Formula; Symmetry; Case; Theory; Remark; Result; observed
Mn4Hg2SeTe5; Cm; cell parameters taken from Cd4Hg2SeTe5; HSE06; -; calculated band gap Eg 0.82 eV; -
cerium fluorosulfide (CeSF); P6_3/mmc; -; PBEsol+SOC; -; "density of states N(E) averaged over approximately EF ± 0.2 eV 2.867 states/eV per atom; maximum site-projected spin moment 0.842 Bohr magnetons; maximum magnitude of the site-projected orbital moment 0.923 Bohr magnetons"; -
MgAl2Se4; Ama2; -; PBEsol; -; me* 0.22 mₑ; -
C6H4BrPO2; P1; at 2 GPa; r²SCAN+D3(BJ); -; calculated band gap Eg 2.62 eV; -
Sc2Pt6B; Fm-3m; -; HSE06; doubtful: the cell is unstable against strain in DFT; "elastic constant C11 219.7 GPa; elastic constant C12 210.5 GPa; elastic constant C44 -117.2 GPa"; -
yttrium monotelluride (YTe); P6_3/mmc; -; r2SCAN; -; "ρ 6.117 g/cm^3; average nearest-neighbor distance 3.061 angstrom; cell parameter a 4.292 angstrom; c-axis lattice parameter 14.73 angstrom; average distance from the Y site to its 6 nearest neighbors 3.088 angstrom"; -
C4H8N3O4As; P1; at 0.5 GPa; rVV10; doubtful; hole conductivity effective mass (directional harmonic mean) 4.672 mₑ; -
Li2Ge2Se3; C2/m; -; PBEsol; without LO-TO splitting; highest phonon wavenumber at q = 0 (without LO–TO splitting) 396 1/cm; -
Au5Li4; I4/mmm; -; OFR2; doubtful: it includes the strain energy of another functional's geometry; E_f -0.40 eV/atom; -
Na2Rb2TeSe; Imma; -; HSE06; doubtful: it includes the strain energy of another functional's geometry; E_f -1.08 eV/atom; -
BaCaTe2; P4/mmm; -; r2SCAN; -; E_f -1.93 eV/atom; -
87R-silicon carbide; R3m; -; HSE06; -; calculated band gap Eg 2.89 eV; SiC (α (wurtzite), P63mc): band gap 3.3 eV (indirect)
RuPtNi4Si6; Pmm2; -; PBEsol; -; cell volume per atom 12.1 Å³ per atom; -
BaSe2Mo2O11; Cmc21; +2.25% biaxial strain in the (010) plane; HSE06@PBE; -; calculated band gap Eg 4.19 eV; -
Ta2Nb5; I4/mmm; -; r2SCAN; -; density of states N(E) averaged over approximately EF ± 0.2 eV 1.386 states/eV per atom; -
Hf2Cu2SnSiAs2; P-4m2; -; PBEsol; -; "density of states N(E) averaged over approximately EF ± 0.2 eV 0.153 states/eV per atom; arithmetic mean of the Voigt and Reuss shear moduli 73.19 GPa; aggregate Young's modulus Y (VRH) 185.2 GPa; elastic constant C11 234.6 GPa; elastic constant C12 93.38 GPa; elastic constant C13 87.89 GPa"; -
ReWMo2Se8; Imm2; -; r²SCAN+D3(BJ); -; "ρ 8.083 g/cm^3; average nearest-neighbor distance 2.516 angstrom; cell parameter a 3.286 angstrom; unit cell dimension b 26.06 angstrom; c-axis lattice parameter 5.728 angstrom; average distance from the Re site to its 6 nearest neighbors 2.516 angstrom"; -
NaSr2Pb2B3N6; Fmmm; -; PBEsol; -; cell volume per atom 15.1 Å³ per atom; -
SnGeSe2; P4/mmm; -; PBEsol; -; E_f -0.30 eV/atom; -
SnGePb4; Cm; -; PET-OMAD-S (machine-learned potential); -; cell volume per atom 36.9 Å³ per atom; -
Ruddlesden–Popper Sr3Ti2O7; -; biaxial ε∥ = -0.75%, (100) plane; HSE06; -; calculated band gap Eg 3.44 eV; unstrained Sr3Ti2O7 (I4/mmm): band gap 3.44 eV (powder, 295 K, diffuse reflectance)
CoPt2Ni8; C2/m; biaxial ε∥ = -0.5%, (010) plane; PBEsol; -; "distance from Co to its farthest first-shell neighbor 2.503 angstrom; lattice strain Δd/d0 of the (010) planes 0.607 %"; -
Sr2Pt4AgSb3; P-4m2; -3% uniaxial deformation along [001]; r2SCAN; doubtful; density of states N(E) averaged over approximately EF ± 0.2 eV 0.351 states/eV per atom; -
AuCo2InSn4; P-3m1; -; PBEsol; -; lowest zone-centre optic mode frequency (negative when imaginary) 59.54 1/cm; -